Computed values

compound	space group	case	measured	method	remark	result
RuRhCo	Pmm2	-	-	PET-OMat-S (machine-learned potential)	-	ΔE$_f$ 0.11 eV per atom
Cr1 N1 V1	P31m, no. 157	m/n superlattice, m = 1, n = 1	-	HSE	-	DOS near E$_F$ (about ±0.4 eV) 0.576 states/eV per atom; highest phonon frequency at q = 0 for the cell used in the calculation 698.7 cm^-1
MgTiIrZn	F-43m	-	-	HSE	-	ΔE$_f$ -0.50 eV per atom
Cu5 Mn1	Amm2, no. 38	-	-	r²SCAN	not the ground state	ΔE$_f$ 0.03 eV per atom
pyrite-type RuTe$_2$	-	-	volume = 21.75 Å³/atom (diffraction)	GGA-PBEsol	-	atomic volume 21.6 A^3/atom
ZrHfCrSe	Pmma	2 + 2 superlattice	-	r²SCAN	-	ΔE$_f$ -0.44 eV per atom
Zr2CuAs2	P63/mmc	-	-	GGA-PBEsol	-	ΔE$_f$ -0.87 eV per atom
VTe2	P-3m1	-	-	HSE	-	DOS near E$_F$ (about ±0.4 eV) 0.407 states/eV per atom; spin polarisation near the Fermi level 36.58 %; highest spin moment of any atom 1.951 μB
Al1 Fe1 P1 Ru1	Pmm2, no. 25	m/n superlattice, m = 1, n = 1	-	HSE	doubtful: the cell isn't fully relaxed	ΔE$_f$ -0.32 eV per atom
Fe1 Ni4	I4/m, no. 87	-	-	GGA-PBEsol	-	DOS near E$_F$ (about ±0.4 eV) 1.166 states/eV per atom; spin polarisation near the Fermi level -56.26 %; highest spin moment of any atom 2.693 μB
Nb5 Ta1	P-3m1, no. 164	-	-	r²SCAN	-	DOS near E$_F$ (about ±0.4 eV) 1.347 states/eV per atom
RhPt2Ga2	Cmmm	-	-	r²SCAN	-	ΔE$_f$ -0.57 eV per atom
S1 Se1 Zn2	P-4m2, no. 115	m/n superlattice, m = 3, n = 3	-	GGA-PBEsol	-	atomic volume 20.7 A^3/atom
Cu3 Ga2 Hf2 Ni1	P3m1, no. 156	-	-	PET-OMat-S (machine-learned potential)	-	ΔE$_f$ -0.37 eV per atom
Cd1 Hg1 Se2	R-3m, no. 166	-	-	HSE	-	atomic volume 23.3 A^3/atom
Cd4 Hg1 Mg1 Se4 Te2	Pmm2, no. 25	m/n superlattice, m = 1, n = 1	-	HSE	-	atomic volume 30.7 A^3/atom